{"formula": "triclinic YSc₅WO₁₂", "sg": "P1", "xc": "DFT (r2SCAN)", "static permittivity": 28.2}
{"formula": "orthorhombic Na₂CdI₄", "sg": "Cmmm", "xc": "DFT (PBEsol)", "static permittivity": 7.6}
{"formula": "Sr2AlNbO6", "sg": "Fm-3m", "case": "+1.5% uniaxial strain along [111]", "xc": "DFT (r2SCAN)", "static permittivity": 27.0, "lab value": "unstrained Sr2AlNbO6 (Fm-3m): static permittivity 18.7 (polycrystal, 90 K, capacitance bridge)"}
{"formula": "orthorhombic Cs₂SiP₂", "sg": "Ibam", "xc": "DFT (PBEsol)", "static permittivity": 10.5}
{"formula": "rhombohedral Cs₂Rb₂BeAsP", "sg": "R3m", "case": "+0.75% biaxial strain in the (0001) plane", "xc": "DFT (PBEsol)", "remark": "doubtful", "static permittivity": 9.3}
{"formula": "RaMg2SeS2", "sg": "Immm", "xc": "DFT (r2SCAN)", "static permittivity": 14.7}
{"formula": "cubic Ba₂LuVO₆", "sg": "Fm-3m", "xc": "DFT (PBEsol)", "static permittivity": 85.3}
{"formula": "hexagonal Cs₃BO₃", "sg": "P6₃/m", "xc": "DFT (PBEsol)", "remark": "doubtful", "static permittivity": 5.8}
{"formula": "AgMgInS3", "sg": "Cm", "xc": "DFT (PBEsol)", "remark": "doubtful", "static permittivity": 9.3}
{"formula": "monoclinic Ir₂SbAsSe₂", "sg": "P2₁", "case": "-2.25% uniaxial strain along [001]", "xc": "DFT (PBEsol)", "static permittivity": 23.1}
{"formula": "cubic LiZrRhPb", "sg": "F-43m", "xc": "DFT (PBEsol)", "static permittivity": 30.8}
{"formula": "Li4Mg2ZnCdAs4", "sg": "I-42m", "xc": "DFT (PBEsol)", "remark": "doubtful", "static permittivity": 15.8}